Simulation summary

Q: What does r2SCAN give for Pb3Si5 in C222?
A: The volume is 22 A^3/atom.

Task: estimate the PBE result for ordered CdS₀.₅Se₀.₅ in P3m1 (+3% uniaxial strain along [0001]).
Answer: volume 28 A^3/atom

Q: What does LDA give for GeSb₂Se₄ in I4̄m2?
A: The volume is 25 A^3/atom.

Task: estimate the PBE+D3(BJ) result for AuGaS₂ in P6̄m2.
Answer: volume 23 A^3/atom

Q: What does PBEsol give for cubic antiperovskite lithium oxychloride?
A: The volume is 11 A^3/atom.

Q: What does r2SCAN give for MgHgIn₄S₈ in F4̄3m?
A: The volume is 23 A^3/atom.

Q: What does PBEsol give for ordered Mg₀.₅Zn₀.₅O in R3̄m (+0.5% uniaxial strain along [11-20])?
A: The volume is 10 A^3/atom.

Task: estimate the PBE result for TbPr₂Ru₈Fe₃ in Immm.
Answer: volume 17 A^3/atom

Task: estimate the PBEsol+U result for strontium titanate (SrTiO₃) in P4mm (remark: doubtful).
Answer: volume 12 A^3/atom
In the lab, SrTiO3 (Pm-3m) shows a volume of 11.91 Å³/atom (diffraction).

Task: estimate the rigid-ion Morse (force field) result for cobalt titanate (CoTiO₃) in R3̄.
Answer: volume 11 A^3/atom
In experiments on CoTiO3 (R-3), the volume is 10.31 Å³/atom (diffraction).

Task: estimate the PBEsol result for PtNi₃Al₄ in R3 (-1% uniaxial strain along [0001]).
Answer: volume 13 A^3/atom

Task: estimate the PBEsol result for ordered NiSi₀.₂₅Ge₀.₇₅ in Pm (+1% biaxial strain in the (001) plane).
Answer: volume 13 A^3/atom